Calculated properties

compound; symmetry; system; method; remark; result; lab value
Ca2HfZrO6; P4/mmm; -; DFT-r2SCAN; -; volume 13.8 Å³/atom; -
monoclinic AgLi2H3; C2/m; -; SevenNet-0+D3(BJ) (machine-learned potential); -; volume 8.1 Å³/atom; -
trigonal S (sulfur); P3_121; -; DFT-r2SCAN; doubtful: it relaxed to a cell whose proportions differ from the given one's by over 8%; mean electron effective mass 1.48 m_e; -
Ru7Co; Amm2; -0.5% uniaxial strain along [001]; DFT-PBEsol; -; "longest distance from Ru to its first shell of neighbours 2.694 Å; mean transverse strain 0.127 %"; -
SnTiSe4; -; 2D sheet, -1% in-plane biaxial strain; LDA+SOC; -; work function 5.87 eV; -
hexagonal GaBNP; P-6m2; (0001)-plane biaxial strain: +1%; DFT (LDA); -; volume 15.3 Å³/atom; -
rhombohedral AlBAs2; R3m; -; DFT-r2SCAN; -; lowest optical phonon at the zone centre (negative if imaginary) 95.92 cm⁻¹; -
rhombohedral ZrHf6C4N3; R3m; -; PET-OMat-S (machine-learned potential); -; "shear modulus (Hill average) 161.9 GPa; Young's modulus (Hill average) 395.8 GPa; elastic constant C11 451.3 GPa; elastic constant C12 127.6 GPa; elastic constant C13 138.4 GPa; elastic constant C33 428.4 GPa"; -
tetragonal TiSnPb2O6; P4/mmm; -; DFT-PBE; -; computed band gap 1.92 eV; -
orthorhombic CoFeF4; Cmmm; -0.8% [010] uniaxial strain; SevenNet-0 (machine-learned potential); -; lowest optical phonon at the zone centre (negative if imaginary) 58.37 cm⁻¹; -
orthorhombic ordered Mg0.25Zn0.75O; Amm2; -1.6% [010] uniaxial strain; vdW-DF-cx; -; volume 12.0 Å³/atom; -
NbAg; R-3m; -; LDA (VWN); doubtful: it includes the strain energy of another functional's geometry; energy relative to the Cmmm structure 47.52 meV/atom; -
monoclinic NiPt4Mo2Si5; Pm; -2% [001] uniaxial strain; DFT-PBEsol; -; volume 14.4 Å³/atom; -
tetragonal zirconia; -; (001)-plane biaxial strain: +2%; MACE-MPA-0 (machine-learned potential); -; volume 12.1 Å³/atom; unstrained ZrO2 (P42/nmc): volume = 11.13 Å³/atom (diffraction)
trigonal MnReYbSb2; P3m1; +0.75% [0001] uniaxial strain; DFT-PBE; -; volume 23.1 Å³/atom; -
cubic perovskite cesium lead bromide; -; -1.5% [110] uniaxial strain; DFT-PBEsol; -; volume 40.2 Å³/atom; unstrained CsPbBr3 (Pm-3m): volume = 40.45 Å³/atom (diffraction)
rhombohedral ordered ZnSe0.5Te0.5; R3m; -1% [0001] uniaxial strain; Stillinger-Weber (force field); -; lowest optical phonon at the zone centre (negative if imaginary) 76.33 cm⁻¹; -
ordered YCI0.5Br0.5; -; 2D sheet, uniaxial strain εxx = +2%, x ∥ shortest lattice vector; DFT-PBE; doubtful; work function 4.50 eV; -
orthorhombic AuInO; Cmme; at 12 gigapascals; DFT-r2SCAN; -; "lattice constant a 5.967 Å; lattice constant b 8.581 Å; lattice constant c 3.951 Å; density 10.76 g/cm³; mean distance to the nearest neighbour 2.089 Å; shortest distance from In to its first shell of neighbours 2.232 Å"; -
orthorhombic ordered MoS0.5Te1.5; Imm2; (010)-plane biaxial strain: +1%; AM05; -; computed smallest direct gap 0.563 eV; -
Pb2HfTiO6; P4mm; -; DFT-PBEsol; -; "lattice constant a 5.624 Å; lattice constant c 4.192 Å; density 9.228 g/cm³; mean distance to the nearest neighbour 2.041 Å; shortest distance from Ti to its first shell of neighbours 1.761 Å; longest distance from Ti to its first shell of neighbours 1.962 Å"; -
NbTaCo2; P4/mmm; -; DFT-PBE; -; net magnetic moment 0.87 μB/atom; -
monoclinic ordered PtGe0.5Si0.5; P2_1; -; MACE-MPA-0 (machine-learned potential); doubtful; formation energy -0.43 eV/atom; -
Mg2Pt; P6222; +2% biaxial strain in the (10-10) plane; DFT-r2SCAN; -; "density of states within about 0.4 eV of the Fermi level 0.342 states/eV per atom; energy relative to the unstrained cell 7.114 meV/atom; mean in-plane stress, positive in tension 3.012 GPa"; -
ilmenite-type manganese metagermanate; -; -; PBE+U; -; formation energy -2.10 eV/atom; -
tetragonal Sn2CsCl5; I4/mcm; -; DFT-PBE; -; volume 32.9 Å³/atom; volume = 30.91 Å³/atom (diffraction)
tetragonal ZrGeO4 (zirconium germanate); P4/nbm; -; DFT-PBE; -; "density 5.951 g/cm³; mean distance to the nearest neighbour 1.877 Å; lattice constant a 5.176 Å; lattice constant c 4.746 Å; mean distance from the Zr site to its 6 nearest neighbours 2.225 Å"; -
cubic Ti2SrSnO6; Fm-3m; -; MACE-MPA-0 (machine-learned potential); -; bulk modulus 183 GPa; -
cubic ZrCu; Pm-3m; (111)-plane biaxial strain: -1.5%; DFT-PBEsol; -; net magnetic moment 0.10 μB/atom; -
tetragonal Sn2KCl5; I4/mcm; -; DFT (LDA); -; volume 24.3 Å³/atom; -
tetragonal Al2GaYN4; P-42m; [110]–[001] shear strain: +5.4%; RPBE; -; hole mass (harmonic mean over directions) 1.775 m_e; -
Y3Sc4N7; R3m; -; SCAN; doubtful: it includes the strain energy of another functional's geometry; formation energy -2.09 eV/atom; -